{"compound": "CdMnO2", "space_group": "R3m, No. 160", "method": "PBE", "remark": "not the ground state", "D(E) averaged from about 0.2 eV below to about 0.2 eV above EF [states/eV per atom]": 0.162, "average band velocity magnitude at EF [10⁵ m/s]": 2.481, "spin polarization near the Fermi level [%]": 66.28, "largest single-site spin moment (m_max) [μB]": 4.300}
{"compound": "KVOTe", "space_group": "Pmm2", "method": "PBEsol", "D(E) averaged from about 0.2 eV below to about 0.2 eV above EF [states/eV per atom]": 0.315, "average band velocity magnitude at EF [10⁵ m/s]": 3.971, "spin polarization near the Fermi level [%]": 60.61, "largest single-site spin moment (m_max) [μB]": 2.062}
{"compound": "Cu2S4W", "system": "2D sheet, +1% uniaxial strain in its plane, at right angles to a shortest lattice vector", "method": "PW91+U", "ionization potential (IP) [eV]": 6.0}
{"compound": "S4SnTi", "space_group": "P3m1, No. 156", "method": "PBE+D3(BJ)", "calculated band gap [eV]": 0.4}
{"compound": "KO6TaTi2", "space_group": "P4mm, No. 99", "system": "at 10 GPa", "method": "r2SCAN", "remark": "not the ground state", "D(E) averaged from about 0.2 eV below to about 0.2 eV above EF [states/eV per atom]": 0.149, "spin polarization near the Fermi level [%]": 65.53, "largest single-site spin moment (m_max) [μB]": 1.192}
{"compound": "Al5As8Ga3", "space_group": "P3m1, No. 156", "system": "P3m1 order with 12% unlike pairs", "method": "r2SCAN", "calculated lowest direct band-gap energy E_dir [eV]": 1.315}
{"compound": "Ag5Ba2LaSe6", "space_group": "C2/m, No. 12", "method": "MACE-MPA-0 (machine-learned potential)", "formation energy [eV/atom]": -1.0}
{"compound": "LiCdPO4", "space_group": "Pnma", "method": "PET-OMAD-S (machine-learned potential)", "cell volume per atom [Å^3/atom]": 12, "experiment": "LiCdPO4 (Pna21): volume 11.54 Å³/atom (diffraction)"}